At the HSE06 hybrid DFT level, Hg1 I3 P1 Zn2 (space group Pm, #6) shows a computed direct gap Eg,dir of 2.298 eV and a hole eff. mass (directional harmonic avg.) of 0.534 m₀.
According to DFT (PBEsol), 1T-PdSe2 (at p = 10 GPa) has an atomic volume of 17 A^3/atom. Experiment gives PdSe2 (Pbca) at ambient pressure a volume of 21.20 Å³/atom (diffraction).
According to PET-OMAD-S (machine-learned potential), Ga5PAs4 (space group I-4m2) has an atomic volume of 22 A^3/atom.
At the r2SCAN+rVV10 level, As1 Ba1 Fe1 O6 (space group P312, #149) (remark: not the ground state) shows a total magnetic moment per atom of 0.3 Bohr magnetons per atom.
According to r2SCAN meta-GGA, Ni2AlSi2 (space group P-3m1) has a lowest Γ-point phonon frequency excluding acoustic modes (imaginary reported as negative) of 101.6 cm⁻¹.
According to HSE06 hybrid DFT, Se1 Sr3 Te2 (space group P-3m1, #164) has a computed band-gap energy of 2.5 eV.
At the r2SCAN meta-GGA level, BaAlGaPo4 (space group I222) shows a mass density of 6.590 g cm⁻³, a mean nearest-neighbour distance of 2.877 Å, an a of 6.921 Å, a b lattice parameter of 8.799 Å, a c of 8.854 Å and an average distance between Al and its 4 nearest neighbours of 2.739 Å.
At the PBE0 level, ordered Sn0.25Si0.25Ge0.5 (space group P-4m2, #115) (under biaxial strain of -2.25% in the (001) plane, other dimensions fixed) shows a computed direct gap Eg,dir of 1.524 eV.